First-principles data

Rh₂Te₆O₁₅ (No. 148), (022̄1) slab by r2SCAN+rVV10 → surface formation energy 0.77 J m-2
FeCoAl₂ intermetallic (No. 74), (1 0 1) slab by r2SCAN → surface formation energy 2.11 J m-2
Mn₂AgAl intermetallic (No. 225) by r2SCAN → spin-spiral energy gain over the lowest collinear state 0.0 meV per magnetic atom, twist rate of the spin spiral 0 ° per nm, departure from collinearity between the closest mutually rotated neighbouring moments in the spiral 0.00 degrees
K₈Pb₂O₇(O₂) (No. 1) by r2SCAN → net magnetic moment μ 0.00 Bohr magnetons per atom
strontium titanium carbide (SrTiC) (No. 129) by r2SCAN (remark: the magnetic order is undecided) → net magnetic moment μ 0.05 Bohr magnetons per atom
Pt₃GeSe₅ (No. 62) by r2SCAN+rVV10 → formation energy per atom -0.44 eV per atom
cobalt molybdenum nitride (Co₃Mo₈N₁₂) (No. 162) by r2SCAN (remark: the magnetic order is undecided) → net magnetic moment μ 0.00 Bohr magnetons per atom
manganese hafnium nitride (MnHfN₂) (No. 156) by r2SCAN+U → formation energy per atom -1.29 eV per atom
Be2CON2 (Pmc21) by r2SCAN → net magnetic moment μ 0.00 Bohr magnetons per atom
Ni₃SiO₅ (No. 166) by r2SCAN+U → average volume per atom 10.1 Å^3/atom
potassium iron oxide (KFe₃O₅) (No. 146) by r2SCAN+U → mass density 3.39 g/cm³
CrGeO₃(OH) (No. 9) by r2SCAN → formation energy per atom -1.85 eV per atom
lithium copper aluminum telluride (LiCuAl₂Te₄) (No. 82) by HSE06 → computed band-gap energy 2.62 eV
ilmenite magnesium metastannate by r2SCAN → bulk modulus K 160 GPa
scandium lead boride (Sc₃PbB) (No. 221) by r2SCAN → net magnetic moment μ 0.00 Bohr magnetons per atom
rhombohedral quicksilver by r2SCAN+rVV10 → mass density 13.37 g/cm³, cohesive energy (E_coh) 0.74 eV per atom, density of states at the Fermi level 0.293 per eV per atom [measured: density 14.2 g/cm³ (solid, solid), cohesive energy 65 kJ/mol (solid, 0 K)]
Ga3S7 (Cc) by r2SCAN+rVV10 → computed smallest direct band-gap energy E_g,dir 2.12 eV
K₂Cd₄MnO₄(ClO₄)(OH)₈ (No. 2) by HSE06 → computed band-gap energy 1.64 eV
WP2Se7 (C2) by r2SCAN+rVV10 → computed smallest direct band-gap energy E_g,dir 1.33 eV
barium calcium oxide (BaCa₂O₃) (No. 63) by r2SCAN → mass density 4.23 g/cm³, cohesive energy (E_coh) 5.14 eV per atom
Y6Fe2Ga (Immm), (010) surface by r2SCAN → work function 2.87 eV
NbFeB (P-62m), double counting: fixed, bands: r2scan, kelvin: 600 by r2SCAN+DMFT at 600 K with a fixed double counting, paramagnetic → DMFT spectral gap in the paramagnetic state 0.0 eV, largest persistent on-site moment along one axis in the paramagnetic DMFT solution 0.43 μ_B, maximum DMFT instantaneous local moment √⟨m_z²⟩ 1.75 μ_B
copper iron rhodium oxide (Cu₅FeRh₆O₁₃) (No. 187), double counting: following, kelvin: 600 by r2SCAN+DMFT at 600 K → minimum of the magnetic-ion character at the VBM and at the CBM (DMFT, 0 if gapless or if the gap is set by a wide band) 0.00 %
scandium cobalt nickel arsenide (ScCoNi₃As₄) (No. 25) by r2SCAN+rVV10 → mass density 7.16 g/cm³, energy above the convex hull of competing phases 96 meV/atom, cohesive energy (E_coh) 4.51 eV per atom, density of states at the Fermi level 0.47 per eV per atom
Mn₂MoAl intermetallic (No. 225) by r2SCAN → average volume per atom 14.5 Å^3/atom
titanium tungsten silicide (TiW₃Si₂) (No. 42) by r2SCAN → formation energy per atom -0.32 eV per atom
copper mercury aluminum sulfide (CuHg₂AlS₄) (No. 82), (0 0 1) slab by r2SCAN (remark: may be polar) → surface formation energy 0.48 J m-2
iron cobalt boride (Fe₂Co₂B) (No. 59) by r2SCAN → net magnetic moment μ 1.49 Bohr magnetons per atom
copper molybdenum oxide (Cu₂MoO₅) (No. 12) by r2SCAN+U → shear modulus G 23 GPa, Young's modulus of elasticity 62 GPa
barium scandium indium nitride (Ba₃ScInN₄) (No. 52) by r2SCAN+rVV10 → mass density 5.79 g/cm³, energy above the convex hull of competing phases 125 meV/atom, cohesive energy (E_coh) 4.57 eV per atom
VS (P63/mmc) by r2SCAN+rVV10 → average volume per atom 15.5 Å^3/atom [measured: volume 14.21 Å³/atom (diffraction)]
PdZrF8 (P21) by r2SCAN+rVV10 → mass density 3.93 g/cm³, energy above the convex hull of competing phases 106 meV/atom, cohesive energy (E_coh) 4.38 eV per atom